Computed values

monoclinic MoO3 [Cc, No. 9]
functional: HSE06
calculated band gap: 3.86 eV
experiment: MoO3 (Pnma): band gap = 2.9 eV (direct)

Hg3Cd7F20 [C2/m], (15-1) surface
functional: r2SCAN+rVV10
surface energy per unit area: 0.58 J/m^2

orthorhombic VSb2 [Pnnm, No. 58], spin polarization neglected
functional: r2SCAN
volume per atom: 22.5 A^3/atom
experiment: VSb2 (I4/mcm): volume = 20.18 Å³/atom (293 K, diffraction)

orthorhombic Li2ScO2F [Pmmn, No. 59]
functional: r2SCAN
calculated density: 3.18 g/cc
cohesion energy: 5.48 eV/atom

triclinic Ag7MnTiV7O8F32 [P1, No. 1]
functional: HSEsol
volume per atom: 13.1 A^3/atom

monoclinic Ni7Ga2O10 [Cm, No. 8]
functional: r2SCAN+U
calculated minimum direct energy gap: 1.99 eV

triclinic NiAl6TiO12 [P-1, No. 2]
functional: r2SCAN
maximum local moment m_max: 1.62 μB
volume magnetization μ0M: 0.00 T
magnetic energy difference ΔE = E_other − EFM (lowest-energy other order): -1 meV per magnetic atom

rhombohedral TaNi4Be [R3m, No. 160], (20-25) surface, spin polarization neglected
functional: r2SCAN
surface energy per unit area: 2.79 J/m^2

Cr9Si2O15(CH3)2(BO3) [P-1], (0001) surface
functional: r2SCAN+U+rVV10
ionization energy: 6.07 eV

monoclinic PbGe6O14 [C2/m, No. 12]
functional: r2SCAN+rVV10
net magnetic moment μ: 0.00 μB per atom

LiAl7As6S2 [P-4m2]
functional: r2SCAN+rVV10
E_f: -0.80 eV/atom

Heusler LaCu2In
functional: PBEsol
shear modulus: 28 GPa
Young's modulus E: 76 GPa

tetragonal TiNbN2 [P4/mmm, No. 123], (110) surface
functional: r2SCAN
surface energy per unit area: 1.31 J/m^2

tetragonal La5Si2HI [I4/mcm, No. 140], face: (0 0 1)
functional: PBEsol, with faces that a learned potential relaxed and DFT didn't
E_f (5 nm NP, from slabs relaxed by MLIP, not DFT): -0.525 eV/atom

Pa2GeO6 [Cc]
functional: r2SCAN+rVV10
calculated minimum direct energy gap: 2.16 eV

Mg4CoIr6P6 [Im-3m]
functional: r2SCAN
incompressibility: 147 GPa

hexagonal Ti3W3C5N [P63mc, No. 186], (10-10) surface
functional: r2SCAN
remark: on (10−10), next to W
DFT-r2SCAN reaction barrier for N2 dissociation from the adsorbed molecular precursor: 0.92 eV
N2 dissociated-state energy with the fragments next to each other (r2SCAN meta-GGA): -2.13 eV

cubic ZnNi6O8 [Fm-3m, No. 225]
functional: r2SCAN
calculated density: 5.30 g/cc
energy above the lowest-energy combination of other phases: 158 meV atom⁻¹
cohesion energy: 4.54 eV/atom
density of states at the Fermi level: 0.64 per eV per atom

CsOCN [Ima2]
functional: HSE06
calculated minimum direct energy gap: 5.99 eV
calculated band gap with SOC: 5.96 eV

triclinic Cu2Zn2Ge3I12 [P-1, No. 2]
functional: r2SCAN+rVV10
E_f: -0.39 eV/atom

tetragonal Sc2MgHfAs4 [I4/mmm, No. 139]
functional: r2SCAN
net magnetic moment μ: 0.00 μB per atom

trigonal InRh12Sb10Se13 [P3, No. 143], (20-21) surface
functional: r2SCAN+rVV10
surface energy per unit area: 1.32 J/m^2

monoclinic Na2Mg5Al18O32F2 [C2/m, No. 12]
functional: r2SCAN
shear modulus: 65 GPa
Young's modulus E: 173 GPa

triclinic GdGe39AsSe32S7 [P1, No. 1]
functional: r2SCAN
E_f: -0.21 eV/atom

monoclinic CuZnGa2Si3BN8 [Pc, No. 7]
functional: HSE06
volume per atom: 9.7 A^3/atom

Rb2Nb34Sb9Te4I2 [Imm2]
functional: r2SCAN+rVV10
volume per atom: 22.0 A^3/atom

triclinic RbSr4GdAg6(AsO4)6 [P-1, No. 2]
functional: HSE06
calculated minimum direct energy gap: 3.26 eV

BaSn3O4 [P-62c]
functional: r2SCANh
calculated minimum direct energy gap: 2.47 eV
calculated band gap with SOC: 2.44 eV
calculated density: 5.96 g/cc
energy above the lowest-energy combination of other phases: 122 meV atom⁻¹

SrLaMgFeO6 [P21/m]
functional: r2SCAN+rVV10
net magnetic moment μ: 0.00 μB per atom

IrSiTe3 [P-31m]
functional: r2SCAN+rVV10
calculated minimum direct energy gap: 1.16 eV
calculated band gap with SOC: 0.96 eV

rhombohedral Cu2ReCl6 [R-3, No. 148], (0001) surface, slab: large
functional: r2SCAN
*CO adsorption energy ΔE from r2SCAN: -0.74 eV

Cs2NaGdH2F4 [P-3m1]
functional: r2SCAN+U ΔSCF, scaled to measurement
estimated position of the lowest-energy 4f–5d absorption of trivalent cerium: 2.21 eV